1. TiHf$_{3}$O$_{8}$ (I$\bar{4}$2m, No. 121), neutral interstitial hydrogen atom (H$_{\mathrm{i}}$), supercell of 24 atoms: LDA total magnetization of the cell 0.999 μB, largest local magnetic moment (spin contribution) 0.481 μB
2. Ti3MoCo2 (Fmm2), (110) surface, 8.6 Å film: PBE average nearest-neighbor distance ⟨d$_{NN}$⟩ 2.429 Å, geometric slab thickness excluding atomic radii 7.405 Å, shortest interatomic distance d$_{min}$ 2.295 Å
3. silicon dioxide, slab model of the (001) surface, slab thickness of about 9 Å: LDA lattice constant a 7.010 Å, unit-cell parameter b 7.010 Å, average nearest-neighbor distance ⟨d$_{NN}$⟩ 1.586 Å, geometric thickness (center to center of the outermost atoms) 7.391 Å
4. ReCrO$_{4}$ (P$\bar{4}$3m, No. 215), nitrogen substituting for oxygen (N$_{\mathrm{O}}$), with 12.5% nitrogen: r2SCAN total magnetization of the cell 9 μB, largest local magnetic moment (spin contribution) 3.167 μB
5. rutile GeO2 (P42/mnm): HSE06@PBE calculated bandgap 3.02 eV; vs expt.: band gap 4.68 eV (rutile, 10 K, optical absorption)
6. magnesium metastannate (C2/m, No. 12): SevenNet-0 (machine-learned potential) E$_{form}$ -2.06 eV atom⁻¹
7. CaZn3O4 (Amm2), (010) surface, 3.9 Å film: WC (remark: doubtful: the cells may differ in a second way, such as a distortion that only some of them made, so their differences needn't come from the stated change) surface energy γ 2.74 J m-2
8. D03 W$_{3}$Ta, (110)-oriented surface, thickness t = 4.5 Å: PBE work function φ 4.65 eV
9. SnOS (P213), Sc substituting for Sn, 1 in 8: revTPSS (remark: doubtful: the moment doesn't fit the electron count, so bands are partly filled on this k-mesh) total magnetization of the cell 0.588 μB, largest local magnetic moment (spin contribution) 0.043 μB
10. Rh$_{3}$Ru$_{7}$ (P3m1, No. 156), iron substituting for rhodium (Fe$_{\mathrm{Rh}}$) (site 2 of 3), with 16.7% iron: PBEsol DOS near E$_{F}$ (about ±0.4 eV) 0.979 states/eV per atom, near-E$_{F}$ spin polarization 0.10 %
11. Th4AsP3Te4 (I-42m): r2SCAN density 8.259 g/cm3, average nearest-neighbor distance ⟨d$_{NN}$⟩ 3.049 Å, lattice constant a 6.073 Å, c-axis length 17.51 Å, average bond length from As to its 8 closest atoms 3.013 Å, average bond length from P to its 8 closest atoms 2.992 Å
12. TaTiSi$_{4}$ (F222, No. 22), molybdenum substituting for titanium (Mo$_{\mathrm{Ti}}$), substitution level 1/6: PBE DOS near E$_{F}$ (about ±0.4 eV) 0.324 states/eV per atom
13. CuAl2-type iron digermanide, (101)-oriented surface, thickness t = 9.4 Å: PBEsol (remark: not the ground state) work function φ 4.51 eV
14. ZnBeSTe (Cm, No. 8), (010)-oriented surface, thickness t = 3.9 Å: GLLB-SC calculated minimum direct energy gap 5.199 eV
15. FeMn (P4/mmm, No. 123), (110)-oriented surface, thickness t = 3.4 Å: PBE (remark: doubtful) DOS near E$_{F}$ (about ±0.2 eV) 2.082 states/eV per atom
16. Si$_{3}$GeSn$_{2}$ (Imm2, No. 44), (010)-oriented surface, H-terminated 8.3 Å slab: PBE IP 4.41 eV
17. Al$_{4}$GaSb$_{5}$ (Imm2, No. 44), (100)-oriented surface, thickness t = 6.5 Å: r2SCAN IP 5.08 eV
18. niobium oxide diiodide (C2, No. 5), 2D sheet, 3-layer stack: optB86b-vdW electron affinity χ 4.51 eV
19. Hf4TiC5 (C2/m), (100) surface, 4.6 Å film: PBEsol DOS near E$_{F}$ (about ±0.2 eV) 0.808 states/eV per atom
20. PbSnOF2 (Pmmn), (100) surface, 11.9 Å film: PBEsol average nearest-neighbor distance ⟨d$_{NN}$⟩ 2.240 Å, geometric slab thickness excluding atomic radii 11.33 Å, shortest interatomic distance d$_{min}$ 2.094 Å
21. B6N3AsP2 (Cm), Sn substituting for P (site 2 of 2), 1 in 4: PBEsol lattice constant a 15.53 Å, unit-cell parameter b 2.878 Å, c-axis length 4.946 Å, average distance from the dopant site to its 4 nearest neighbors 2.109 Å, relative change in mean atomic volume 4.225 %
22. Ge3Si13 (R3m): r2SCAN lattice constant a 7.753 Å, c-axis length 18.95 Å
23. WMo (Imma), (010) surface, 6.7 Å film: PBEsol work function φ 4.83 eV
24. Sn$_{2}$SSe$_{3}$ (P3m1, No. 156), bismuth substituting for tin (Bi$_{\mathrm{Sn}}$) (next to 6 Se), with 12.5% bismuth: HSE06 calculated occupied-unoccupied gap 0.000 eV